Computed values

Formula, Space group, Case, Theory, Result, expt.
rock salt LiH, -, -, PET-MAD-S 1.6 (machine-learned potential), cell volume per atom 8.0 A^3/atom, volume = 8.16 Å³/atom (diffraction)
corundum V2O3, R-3c, +1.5% biaxial strain in the (0001) plane, DFT (LDA), magnetization M 0.40 μB/atom, -
δ-MoN, No. 186, biaxially strained by +0.8% in the (0001) plane, DFT (r2SCAN), out-of-plane strain ε_⊥ for the (0001) orientation -0.486 %, -
ordered In₀.₆Al₀.₄P₀.₆As₀.₄, No. 8, biaxially strained by +0.75% in the (001) plane, DFT-PBEsol, hole conductivity effective mass (directional harmonic mean) 0.172 m0; strain energy E_s 0.942 meV per atom; half-trace of the in-plane stress tensor (compression negative) 0.843 GPa, -